| compound | space group | system | functional | average volume per atom [Å3/atom] | observed |
|---|---|---|---|---|---|
| Zn3PbHgS3Te2 | Cm, No. 8 | - | r2SCAN+rVV10 | 25.9 | - |
| CdBaO2 | P3121, No. 152 | - | MACE-MPA-0+D3(BJ) (machine-learned potential) | 20.1 | CdBaO2 (Pnma): volume = 16.86 Å³/atom (diffraction) |
| SrGaSi | P-6m2 | - | HSE06 | 24.0 | - |
| CsZn4P3 | P4/mmm | +1.2% uniaxial strain along [001] | r²SCAN | 21.6 | unstrained CsZn4P3 (P4/mmm): volume = 21.56 Å³/atom (200 K, diffraction) |